Computed values

We ran r²SCAN+D4 on CaCdOS in P6_3mc and found that its hole effective mass (harmonic mean over directions) is 0.570 m_0.

When MgAlGaSnAs4 in I-4 (at 2 GPa) is calculated with PBEsol, the mean atomic volume is 24.2 Å3/atom.

When TiRh2In in P4/mmm is calculated with r²SCAN+rVV10, the mean atomic volume is 15.6 Å3/atom.

We ran PBEsol on Pt4AgTiCu4 in Pmmm and found that its density of electronic states g(E) within roughly 0.2 eV on either side of the Fermi level is 0.513 states/eV per atom.

When CsKCdS2 in P3m1 is calculated with PET-MAD-S 1.6 (machine-learned potential), the lowest zone-centre optic mode frequency (negative when imaginary) is -30.43 1/cm.

We ran PBEsol on BaCaZn in P4/nmm and found that its formation energy from the elements is -0.12 eV atom⁻¹.

When B3AlAsSb3 in P3m1 is calculated with PBEsol, the lowest zone-centre optic mode frequency (negative when imaginary) is 40.99 1/cm.

When monoclinic HfO2 is calculated with G0W0+BSE, the BSE refractive index at 589 nm is 2.204. In experiments on HfO2 (monoclinic, P21/c), the refractive index is 1.88 (film, at 630 nm, sputtered 120 min, 410 nm thick, spectrophotometry).

When ZrTi2CuGa2 in I4/mmm is calculated with r²SCAN+D3(BJ)-ATM, the density of electronic states g(E) within roughly 0.4 eV on either side of the Fermi level is 0.742 states/eV per atom.

When AgCd2GaSe4 in Pmn2_1 (on the lattice of AgCd2GaS4) is calculated with HSE06, the computed Eg is 1.85 eV. Experiment gives unstrained AgCd2GaSe4 (Pmn21) a band gap of 1.7 eV (293 K, optical absorption edge).

When InGa3Al2P6 in Pmm2 is calculated with r2SCAN, the mean atomic volume is 21.2 Å3/atom.

When Y3PSe2 in P-3m1 is calculated with PBEsol, the resistivity–mean free path product in the basal plane is 14.15 10⁻¹⁶ Ω m², the ρλ along the c-axis is 13.86 10⁻¹⁶ Ω m², the isotropic Poisson ratio (VRH) is 0.261, the longitudinal wave velocity of the polycrystalline aggregate is 5.264 km/s, the vt (polycrystal) is 2.995 km/s and the Debye temperature ΘD from the average sound velocity is 350.0 K.

When Cs3Ag3Sb2 in R-3m is calculated with OFR2, the mean atomic volume is 36.0 Å3/atom.

We ran PBEsol on MnGaGe in Fmmm and found that its net spin moment is 0.54 μB per atom. In experiments on MnGaGe (P4/nmm), the net moment is 0.553 μB/atom (at 4.2 K, from the saturation magnetisation).

We ran WC on Ba2Sc2O5 in C2/m and found that its mean atomic volume is 16.2 Å3/atom.

When TiIrRhPt in Pmmm is calculated with WC (remark: doubtful: it includes the strain energy of another functional's geometry), the formation energy referenced to the P4/mmm phases of TiIrPt2 and TiIrRh2 is -39.52 meV/atom.

We ran B3LYP on Cd4SO3 in P63mc and found that its computed Eg is 1.60 eV.

We ran r²SCANh on Al2AsSb in P-4m2 (+1.2% biaxial strain in the (001) plane) and found that its computed lowest direct band-gap energy E_dir is 1.500 eV, its total energy per atom referenced to zero strain is 2.290 meV/atom and its average of the two in-plane principal stresses (tension taken as positive) is 1.218 GPa.

We ran HSE06+BSE on orthorhombic SiSe2 and found that its electron–hole binding energy of the lowest direct excitonic state is 0.507 eV.

We ran PET-OMat-S (machine-learned potential) on Si2GeSn in P3m1 (-3% biaxial strain in the (10-10) plane) and found that its total energy per atom referenced to zero strain is 19.06 meV/atom and its average of the two in-plane principal stresses (tension taken as positive) is -4.175 GPa.

When Nb2VAlN2 in Imm2 is calculated with LDA (remark: doubtful: the average over energy may be far from the value at the Fermi level itself, and can even change the other way), the density of electronic states g(E) within roughly 0.2 eV on either side of the Fermi level is 0.635 states/eV per atom.

When L12 Ni3Sn is calculated with rev-vdW-DF2, the formation energy from the elements is -0.20 eV atom⁻¹. In the lab, Ni3Sn (MgCd3 type, P63/mmc) shows a formation enthalpy of -24.6 kcal/mol, or -0.267 eV/atom (298 K).

When Ta2WCB2 in Amm2 is calculated with PBEsol, the formation energy from the elements is 0.03 eV atom⁻¹.

We ran r²SCAN+SOC on BaCuZn3 in I4mm and found that its mean atomic volume is 21.0 Å3/atom.

We ran SG4 on atokite (Pd3Sn) (+1.5% biaxial strain in the (111) plane) (remark: without LO-TO splitting) and found that its highest-frequency Γ mode without LO–TO splitting is 205 1/cm.

When MgZn3S4 in P-43m is calculated with vdW-DF3-opt2, the mean atomic volume is 20.3 Å3/atom.

When Si3GeC6 in Cm (+1.5% biaxial strain in the (100) plane) is calculated with rev-vdW-DF2, the computed lowest direct band-gap energy E_dir is 1.328 eV.

When ScRh2Pt in P4/mmm is calculated with r2SCAN, the mean atomic volume is 15.1 Å3/atom.

We ran SCAN on BaSrBiSbO6 in R3 and found that its mean atomic volume is 15.2 Å3/atom.

When RhNiCuGa in F-43m is calculated with vdW-DF3-opt2, the density of electronic states g(E) within roughly 0.2 eV on either side of the Fermi level is 0.342 states/eV per atom and the mean carrier speed at the Fermi energy is 5.123 10⁵ m/s.

We ran LDA on SnCdS2 in Pm (on the lattice of SnGeS2) and found that its computed lowest direct band-gap energy E_dir is 0.859 eV.

We ran GW (G0W0 from r²SCAN) on InAl3P2Sb2 in Cm (+2% biaxial strain in the (001) plane, other dimensions held) and found that its computed lowest direct band-gap energy E_dir is 1.794 eV.